Computed values

[PBE+D3(BJ)] VSnS4 (space group #156), +1% biaxial strain parallel to (0001): V/N = 20 A^3/atom
[GGA-PBE] CuInGeS4 (space group #82), +1.2% biaxial strain parallel to (001): V/N = 23 A^3/atom
[PET-OMAD-S (machine-learned potential)] Cd3HgSe3Te (space group #156): V/N = 30 A^3/atom
[GGA-PBEsol] CaMnCoP2 (space group I-4m2): V/N = 14 A^3/atom
[SevenNet-0 (machine-learned potential)] Cu2Co3 (space group #164): V/N = 13 A^3/atom
[EAM (force field)] Ta6AuCu (space group Pm-3): V/N = 18 A^3/atom
[rigid-ion Morse (force field)] SnSiO4 (space group F-43m), at 0.5 GPa: V/N = 22 A^3/atom
[GGA-PBE] HfTiS4 (space group #119), +1.5% biaxial strain parallel to (100): V/N = 23 A^3/atom
[GGA-PBE] FeSb (iron monoantimonide) (space group #194), FM state: V/N = 17 A^3/atom
[MACE-MPA-0 (machine-learned potential)] HfNbTi2O8 (space group Cmm2): V/N = 12 A^3/atom
[GGA-PBE] ZrSiO4 (zirconium silicate) (space group #36): V/N = 24 A^3/atom; vs measured: ZrSiO4 (I41/amd): volume = 10.99 Å³/atom (diffraction)
[DFT-LDA] CaZnF4 (space group #141): V/N = 11 A^3/atom; vs measured: CaZnF4 (I41/a): volume = 13.00 Å³/atom (diffraction)
[GGA-PBEsol] In3AlN4 (space group #156): V/N = 14 A^3/atom
[r²SCAN] Si2SnGe (space group #157): V/N = 24 A^3/atom
[r²SCAN] Sc2AlP3 (space group #187), P = 7.5 GPa: V/N = 17 A^3/atom
[PET-OMat-S (machine-learned potential)] SnP (tin monophosphide) (space group #194), initially wurtzite: V/N = 26 A^3/atom
[GGA-PBEsol] Cs2HgBiF6 (space group Fm-3m), at 3 GPa: V/N = 20 A^3/atom
[GGA-PBEsol] ScMoGa2 (space group #25), -1% biaxial strain parallel to (001): V/N = 17 A^3/atom
[PET-OMat-S (machine-learned potential)] Ti2Mo2CN3 (space group #156): V/N = 10 A^3/atom
[GGA-PBE] LiInSeTe (space group P3m1): V/N = 25 A^3/atom
[SevenNet-l3i5 (machine-learned potential)] InGaPAs (space group R3m): V/N = 25 A^3/atom
[PET-OMat-S (machine-learned potential)] NaCrWS4 (space group #10): V/N = 20 A^3/atom
[MACE-MPA-0+D3(BJ) (machine-learned potential)] Y5GaN6 (space group #187): V/N = 16 A^3/atom
[PET-OMAD-S+D3(BJ) (machine-learned potential)] cinnabar mercury telluride, -1.5% uniaxial strain parallel to [1-100]: V/N = 27 A^3/atom; vs measured: unstrained HgTe (F-43m): volume = 33.70 Å³/atom (diffraction)